Calculated properties

MnGaO3 (P63/mmc), on the lattice of NiGaO3 by DFT (r2SCAN) (remark: without LO-TO splitting) -> highest zone-center phonon 737 cm⁻¹
KRhS2 (R-3m) by DFT (PBEsol) -> formation energy -0.5 eV per atom
magnesium boron nitride (P4/mmm), +1% uniaxial deformation along [001] by hybrid DFT (HSE06) -> computed smallest direct gap 1.614 eV
SnPbGe2Te6 (P312) by r²SCAN+rVV10 -> volume 33 Å³ per atom
PoTeSe4 (P2/m), strained +3.6% in shear between [100] and [010] by r²SCAN+D3(BJ) (remark: without LO-TO splitting) -> highest zone-center phonon 214 cm⁻¹
SbTe3Se2 (Pm) by DFT (PBEsol) -> formation energy -0.1 eV per atom
Al3GaSi2O10 (Pnn2) by DFT (PBEsol) -> formation energy -2.8 eV per atom
MgHg4Se4Te (I-4m2) by WC (remark: without LO-TO splitting) -> highest zone-center phonon 279 cm⁻¹
Sn2Si3C4Ge (R3m) by DFT (PBEsol) -> formation energy 0.5 eV per atom
ZnGa2STe2Se (P1), biaxial ε∥ = +1.6%, (100) plane by DFT (PBEsol) (remark: doubtful) -> mean electronic relative permittivity 9.128, long-wavelength refractive index (mean over directions) 3.021
HfTaNbCu (F-43m), constrained to the HfTaNbIr lattice by DFT (r2SCAN) -> mean distance to the nearest neighbour 2.819 Å, mean distance from the Cu site to its 8 nearest neighbours 2.819 Å
Mg3CdS4 (P-43m) by DFT (r2SCAN) -> highest zone-centre vibration of the computed cell 339.9 cm⁻¹
NaAuO2 (C2/m) by optB86b-vdW -> formation energy -0.9 eV per atom
NiIn2 (Fm-3m), biaxial ε∥ = +1%, (001) plane by DFT (r2SCAN) -> volume 20 Å³ per atom
H2AlCl5 (P1) by r²SCAN+D3(BJ) -> computed band gap 6.0 eV
Pb5S4Te (C2/m) by PET-OMAD-S (machine-learned potential) (remark: without LO-TO splitting) -> highest zone-center phonon 206 cm⁻¹
InAl2BP4 (R3m), at 16 GPa by hybrid DFT (HSE06) -> computed band gap 0.3 eV
Hf2CrIn (P4/mmm), +0.8% uniaxial deformation along [100] by DFT (PBEsol) (remark: doubtful: differences from other cells or methods may come from unequal k-meshes, smearings or other settings; without LO-TO splitting) -> highest zone-center phonon 206 cm⁻¹
CaRuSn (P4/nmm) by DFT (PBEsol) (remark: doubtful) -> resistivity from phonons at 300 K (in the basal plane) 40.77 μΩ cm, resistivity from phonons at 300 K (along c) 131.1 μΩ cm, electron-phonon coupling constant λ 0.219, electrons' mean free path at 300 K 8.857 nm
Mg2Zn3O5 (Imm2) by DFT (PBEsol) -> hole mass (harmonic mean over directions) 1.207 m_e, shear modulus (Hill average) 41.72 GPa, Young's modulus (Hill average) 113.4 GPa, Poisson's ratio (Hill average) 0.359, longitudinal speed of sound in a polycrystal 6.442 km/s
Pt2AlGa (P4/mmm) by hybrid DFT (HSE06) -> density of states within about 0.4 eV of the Fermi level 0.290 states/eV per atom, highest zone-centre vibration of the computed cell 248.6 cm⁻¹
zinc metasilicate ilmenite by r²SCAN+rVV10 -> volume 9 Å³ per atom; vs experimental value: ZnSiO3 (C2/c): volume 11.05 Å³/atom (diffraction)
In2Si2S3O3 (P1) by DFT (r2SCAN) -> lowest optical phonon at the zone centre (negative if imaginary) 62.45 cm⁻¹, mean electronic relative permittivity 5.380, long-wavelength refractive index (mean over directions) 2.320
KNaHgTe2 (I-4m2) by MS2 -> hole mass (harmonic mean over directions) 0.163 m_e